Calculated properties

| crystal | symmetry | theory | volume [Å³/atom] | observed |
|---|---|---|---|---|
| AlSbO4 | Pnc2 | r2SCAN meta-GGA | 10.1 | - |
| Ni2Zr3Ta2O13 | Cm | DFT (PBE) | 13.4 | - |
| rock-salt CsBr | Fm-3m | DFT (PBE) | 50.5 | - |
| LuSF | P4/nmm | r2SCAN meta-GGA | 15.3 | LuSF (R-3m): volume = 18.72 Å³/atom (diffraction) |
| Li3SbS4 | I-43m | r2SCAN meta-GGA | 20.2 | - |
| CsSnI3 | C2/m | r2SCAN meta-GGA | 49.5 | CsSnI3 (Pnma): volume = 43.59 Å³/atom (300 K, diffraction) |
| AgBeBO3 | P2_1 | r2SCAN+rVV10 | 10.3 | - |
| CHN2Cl2 | P-1 | r2SCAN+D4 | 16.1 | - |
| KNa2BiF6 | Pmn2_1 | r2SCAN+rVV10 | 14.6 | - |
| K4CuF6 | P-1 | r2SCAN meta-GGA | 17.4 | - |
| zinc-blende AgI | - | DFT (PBE) | 36.4 | volume = 34.31 Å³/atom (diffraction) |
| VCrSb4 | P4/nbm | r2SCAN meta-GGA | 21.3 | - |